When Mo2Nb2W (space group C2/m, no. 12) is calculated with PBEsol, the volume is 16.2 Å³/atom.
When Fe2Pt3 (space group R-3m, no. 166) (-1.5% biaxial strain in the (0001) plane) is calculated with LDA, the volume is 13.5 Å³/atom.
We ran PET-OMAD-S (machine-learned potential) on Co2OSSb2 (space group Pm, no. 6) (-0.75% biaxial strain in the (010) plane) and found that its volume is 15.0 Å³/atom.
When Co5Pd (space group P-6m2, no. 187) (+2.4% biaxial strain in the (11-20) plane) is calculated with MEAM (force field), the volume is 12.1 Å³/atom.
We ran PBE+U on Ca3MnO6Pt (space group R-3c, no. 167) and found that its volume is 12.7 Å³/atom.
We ran PBEsol on CoNiSi4 (space group P4/mmm, no. 123) (at 1.5 GPa) and found that its volume is 12.5 Å³/atom.
When GaO3Sc (space group Cm, no. 8) is calculated with MACE-MPA-0 (machine-learned potential), the volume is 11.7 Å³/atom.
When As2Ga3P (space group P3m1, no. 156) (at 6 GPa) is calculated with PET-OMat-S (machine-learned potential), the volume is 21.1 Å³/atom.
Experiment gives As (R-3m) a volume of 21.33 Å³/atom (78 K, diffraction). We ran LAK on As (space group Pm-3m) and found that its volume is 20.5 Å³/atom.
When Mo4S2SeTe5 (space group P3m1) (+1% uniaxial strain along [11-20]) is calculated with rev-vdW-DF2, the volume is 22.8 Å³/atom.
When CoFe3 (space group Imm2, no. 44) is calculated with WC (remark: doubtful), the volume is 9.9 Å³/atom.
When Rh2Al5 (space group P63/mmc) (+1% biaxial strain in the (10-10) plane) is calculated with PBEsol, the volume is 15.2 Å³/atom.
When Ag2S (P21/c) is measured, the volume is 17.97 Å³/atom (diffraction). When Ag2S (space group Fm-3m) is calculated with PBEsol, the volume is 18.8 Å³/atom.
When CaO6SrTi2 (space group Cmmm, no. 65) is calculated with r2SCAN+D3(BJ)-ATM, the volume is 11.5 Å³/atom.
When PbSe (Fm-3m) is measured, the volume is 28.71 Å³/atom (diffraction). We ran SCAN on rock-salt lead selenide (space group Fm-3m, no. 225) and found that its volume is 29.1 Å³/atom.
When CNbSiTa (space group Pmm2, no. 25) is calculated with PBE, the volume is 14.6 Å³/atom.
We ran PET-OMat-S (machine-learned potential) on Co4HfSi4Zr (space group C2/m, no. 12) (-0.75% uniaxial strain along [001]) and found that its volume is 13.4 Å³/atom.
Measurements on TiO2 (P42/mnm) find a volume of 10.41 Å³/atom (diffraction). We ran SevenNet-l3i5+D3(BJ) (machine-learned potential) on titanium dioxide (space group Fd-3m, no. 227) and found that its volume is 24.6 Å³/atom.
We ran r²SCAN on AlGa2Sb3 (space group Pm, no. 6) (-1% uniaxial strain along [001]) and found that its volume is 28.9 Å³/atom.
In experiments on unstrained ScN (Fm-3m), the volume is 10.94 Å³/atom (diffraction). When rock-salt scandium nitride (+1.5% uniaxial strain along [001]) is calculated with PET-MAD-S 1.6 (machine-learned potential), the volume is 11.3 Å³/atom.
As measured, FeO3Ti (R-3) has a volume of 10.53 Å³/atom (diffraction). When ilmenite (FeO3Ti) is calculated with MACE-MPA-0 (machine-learned potential), the volume is 11.1 Å³/atom.
We ran vdW-DF-C09 on manganese(II) bromide (space group C2/m, no. 12) (at 1.5 GPa) and found that its volume is 24.0 Å³/atom.
We ran PET-OMAD-S (machine-learned potential) on As3Ga4P (space group Amm2, no. 38) and found that its volume is 22.0 Å³/atom.
When CsHf2InO6 (space group P4/mmm, no. 123) (at 6 GPa) is calculated with MACE-MPA-0 (machine-learned potential), the volume is 14.0 Å³/atom.
When Cu2ZnGeTe4 (space group I-4) is calculated with LDA, the volume is 26.3 Å³/atom.
In experiments on unstrained YTaO4 (P2/c), the volume is 12.25 Å³/atom (diffraction). When yttrium tantalate (space group P2_1, no. 4) (-1% biaxial strain in the (010) plane) is calculated with CHGNet 0.3.0 (machine-learned potential), the volume is 12.2 Å³/atom.
When AsGa3P2 (space group Imm2, no. 44) is calculated with PBE, the volume is 21.8 Å³/atom.
We ran PBEsol on AgIn (space group R-3m, no. 166) and found that its volume is 20.0 Å³/atom.
When Ge3SnTe4 (space group C2/m, no. 12) (+0.8% uniaxial strain along [001]) is calculated with PET-MAD-S 1.6 (machine-learned potential), the volume is 28.2 Å³/atom.
Experiment gives YTe (Fm-3m) a volume of 28.57 Å³/atom (diffraction). When YTe (space group P-6m2) is calculated with PBE, the volume is 29.4 Å³/atom.
When Dy3LaCo2Al6 (space group P63/mmc) is calculated with PBE, the volume is 20.8 Å³/atom.
When LaZnSn (space group Ima2) (+0.8% uniaxial strain along [010]) is calculated with PET-MAD-S 1.6 (machine-learned potential) (remark: doubtful: it relaxed to a cell whose proportions differ from the given one's by over 8%), the volume is 26.4 Å³/atom.